DFT results

PET-OMat-S+D3(BJ) (machine-learned potential) predicts that Be2 S5 Sn1 Zn2 (Imm2, no. 44) (remark: without LO-TO splitting) has a maximum zone-center phonon frequency (no LO-TO splitting) of 603 1/cm.

PET-OMAD-S (machine-learned potential) predicts that Mg4 S1 Se1 Te2 (P3m1, no. 156) (remark: without LO-TO splitting) has a maximum zone-center phonon frequency (no LO-TO splitting) of 355 1/cm.

HISS predicts that rock-salt GaTe (Fm-3m) (+6.75% shear strain between [001] and [110]) (remark: without LO-TO splitting) has a maximum zone-center phonon frequency (no LO-TO splitting) of 73 1/cm. Experiment gives unstrained GaTe (monoclinic layered, C2/m) a highest zone-centre phonon of 280 cm⁻¹ (300 K, Raman spectroscopy).

r2SCAN gives Au1 Sn1 (P21/m, no. 11) (remark: without LO-TO splitting) a maximum zone-center phonon frequency (no LO-TO splitting) of 138 1/cm.

PET-OMat-S (machine-learned potential) predicts that Ru2CuAl (Fm-3m) (remark: without LO-TO splitting) has a maximum zone-center phonon frequency (no LO-TO splitting) of 316 1/cm.

r2SCAN gives Ir6Zn3Al2Ga (Immm) (+2.4% shear strain between [001] and [010]) (remark: without LO-TO splitting) a maximum zone-center phonon frequency (no LO-TO splitting) of 343 1/cm.

r2SCAN gives monoclinic HfMo2O8 (C2/c, no. 15) (under biaxial strain of +2% in the (001) plane, other dimensions fixed) (remark: without LO-TO splitting) a maximum zone-center phonon frequency (no LO-TO splitting) of 1024 1/cm.

PET-OMAD-S (machine-learned potential) gives Na1 Sb1 Sr1 (F-43m, no. 216) (remark: without LO-TO splitting) a maximum zone-center phonon frequency (no LO-TO splitting) of 138 1/cm.

MACE-MPA-0 (machine-learned potential) gives Lu4N2O3 (C2/m) (remark: without LO-TO splitting) a maximum zone-center phonon frequency (no LO-TO splitting) of 691 1/cm.

rVV10 predicts that S2 Se1 Te1 Ti2 (P3m1, no. 156) (remark: without LO-TO splitting) has a maximum zone-center phonon frequency (no LO-TO splitting) of 342 1/cm.

PET-OMAD-S (machine-learned potential) predicts that O4 W1 Y1 (Cmmm, no. 65) ((001) plane strained biaxially by -3%) (remark: without LO-TO splitting) has a maximum zone-center phonon frequency (no LO-TO splitting) of 826 1/cm.

PBEsol predicts that CsInI2 (R-3m) (remark: without LO-TO splitting) has a maximum zone-center phonon frequency (no LO-TO splitting) of 73 1/cm.

PBEsol predicts that Ge1 Hf1 N4 Sn2 (Cm, no. 8) (remark: without LO-TO splitting) has a maximum zone-center phonon frequency (no LO-TO splitting) of 777 1/cm.

r2SCAN predicts that MgAl2Se4 (I-4) (remark: without LO-TO splitting) has a maximum zone-center phonon frequency (no LO-TO splitting) of 376 1/cm.

CHGNet 0.3.0 (machine-learned potential) gives Cu1 F6 Sn1 (P-1, no. 2) (remark: without LO-TO splitting) a maximum zone-center phonon frequency (no LO-TO splitting) of 516 1/cm.

r2SCAN predicts that Cd1 Hg1 Te4 Zn2 (I-4, no. 82) (remark: without LO-TO splitting) has a maximum zone-center phonon frequency (no LO-TO splitting) of 177 1/cm.